| formula | space group | method | remark | result | expt. |
|---|---|---|---|---|---|
| GdNb2O6 | P-1, #2 | hybrid DFT (HSE06) | - | computed smallest direct gap 1.42 eV | - |
| Ca2NdNbO6 | Pc, #7 | hybrid DFT (HSE06) | 4f levels left out | computed smallest direct gap 5.48 eV; computed band gap including spin-orbit coupling 5.33 eV | - |
| Sr3Zr2O7 | Fmm2, #42 | hybrid DFT (HSE06) | - | computed smallest direct gap 5.13 eV; computed band gap including spin-orbit coupling 4.83 eV; mass density 5.19 g/cm3; formation energy ΔEcp relative to the most competing phases 33 meV atom⁻¹ | - |
| SrLaMnTaO6 | Pc, #7 | hybrid DFT (HSE06) | - | computed smallest direct gap 4.01 eV | - |
| NaPO3NH3 | P63 | hybrid DFT (HSE06) | - | computed smallest direct gap 7.06 eV | - |
| LiInS2 | Pna21 | hybrid DFT (HSE06) | - | computed smallest direct gap 3.36 eV | band gap = 3.57 eV (298 K) |
| K2SnSe3 | P-1 | hybrid DFT (HSE06) | - | computed smallest direct gap 2.67 eV; computed band gap including spin-orbit coupling 2.61 eV; mass density 3.44 g/cm3; formation energy ΔEcp relative to the most competing phases 7 meV atom⁻¹ | density = 3.53 g/cm³ (triclinic, single crystal, calculated from X-ray cell) |
| Li4CdO3 | R-3m, #166 | hybrid DFT (HSE06) | - | computed smallest direct gap 4.22 eV; computed band gap including spin-orbit coupling 4.13 eV | - |
| RbTaO3 | R-3, #148 | hybrid DFT (HSE06) | - | computed smallest direct gap 6.07 eV; mass density 6.34 g/cm3; formation energy ΔEcp relative to the most competing phases -18 meV atom⁻¹ | - |
| γ-TeO2 | - | DFT (r2SCAN) | - | computed smallest direct gap 3.67 eV | TeO2 (alpha-TeO2 (paratellurite), P41212): smallest direct gap = 3.79 eV (powder, diffuse reflectance spectroscopy) |
| Cu2InAlSeS3 | P1 | hybrid DFT (HSE06) | - | computed smallest direct gap 1.93 eV; computed band gap including spin-orbit coupling 1.92 eV; mass density 4.42 g/cm3; formation energy ΔEcp relative to the most competing phases 24 meV atom⁻¹ | - |
| PbZrO4 | Pnc2, #30 | hybrid DFT (HSE06) | - | computed smallest direct gap 3.01 eV | - |
| NaBeAs | P63/mmc | hybrid DFT (HSE06) | - | computed smallest direct gap 2.21 eV; computed band gap including spin-orbit coupling 1.90 eV | - |
| Sr4SnO6 | R-3c, #167 | hybrid DFT (HSE06) | - | computed smallest direct gap 4.72 eV; computed band gap including spin-orbit coupling 4.69 eV | - |
| Mg2InAsN4 | Pmn2_1, #31 | hybrid DFT (HSE06) | - | computed smallest direct gap 3.08 eV; computed band gap including spin-orbit coupling 3.03 eV; mass density 4.81 g/cm3; formation energy ΔEcp relative to the most competing phases 12 meV atom⁻¹ | - |
| HgZn2Te2S | Cmc2_1, #36 | hybrid DFT (HSE06) | - | computed smallest direct gap 1.61 eV; computed band gap including spin-orbit coupling 1.40 eV | - |
| VP4 | C2/c, #15 | hybrid DFT (HSE06) | - | computed smallest direct gap 1.26 eV | - |
| Rb2Al2Sb2O7 | P-3m1, #164 | hybrid DFT (HSE06) | - | computed smallest direct gap 4.81 eV; computed band gap including spin-orbit coupling 4.64 eV | - |
| Sr2MnSbO6 | I4/m | r2SCAN+U | - | computed smallest direct gap 1.52 eV; computed band gap including spin-orbit coupling 0.81 eV | - |
| BaAgTeF | P4/nmm, #129 | hybrid DFT (HSE06) | - | computed smallest direct gap 2.51 eV; computed band gap including spin-orbit coupling 2.26 eV | - |
| Cu2CdSnTe2Se2 | Fmm2, #42 | hybrid DFT (HSE06) | - | computed smallest direct gap 0.49 eV | - |
| ReSi23O48 | P1 | hybrid DFT (HSE06) | - | computed smallest direct gap 2.37 eV | - |
| Cs2HfSe3 | Cmcm, #63 | hybrid DFT (HSE06) | - | computed smallest direct gap 2.37 eV; computed band gap including spin-orbit coupling 2.34 eV | - |
| La4CoO8 | Cmmm | hybrid DFT (HSE06) | - | computed smallest direct gap 2.70 eV; mass density 6.94 g/cm3; formation energy ΔEcp relative to the most competing phases 111 meV atom⁻¹ | - |
| CaBiScSe4 | P2/m, #10 | hybrid DFT (HSE06) | - | computed smallest direct gap 1.65 eV; computed band gap including spin-orbit coupling 1.27 eV | - |
| Ba3SrTa2O9 | P-3m1 | DFT (r2SCAN) | - | computed smallest direct gap 4.07 eV | - |
| KNaLaNbO5 | P4/nmm, #129 | DFT (r2SCAN) | - | computed smallest direct gap 4.11 eV | - |
| Li2MgSiSe4 | Pmn2_1, #31 | hybrid DFT (HSE06) | - | computed smallest direct gap 3.49 eV; computed band gap including spin-orbit coupling 3.44 eV | - |
| příbramite (CuSbSe2) | - | hybrid DFT (HSE06) | - | computed smallest direct gap 1.29 eV | - |
| CaMg(AsO4)F | C2/c | hybrid DFT (HSE06) | - | computed smallest direct gap 6.32 eV | - |
| Gd2HfO5 | Cmcm, #63 | hybrid DFT (HSE06) | - | computed smallest direct gap 5.60 eV; mass density 7.42 g/cm3; formation energy ΔEcp relative to the most competing phases 34 meV atom⁻¹ | - |
| CdInF5 | C2/c, #15 | hybrid DFT (HSE06) | - | computed smallest direct gap 5.40 eV; computed band gap including spin-orbit coupling 5.39 eV | - |